Calculated properties

| Compound | Space group | Theory | Result | experiment |
|---|---|---|---|---|
| fluorite HfO2 | - | r²SCAN | mean atomic volume 10.8 Å³/atom | volume 11.15 Å³/atom (diffraction) |
| monoclinic NbHf5C6 | C2/m | r²SCAN | bulk modulus B 258 GPa | - |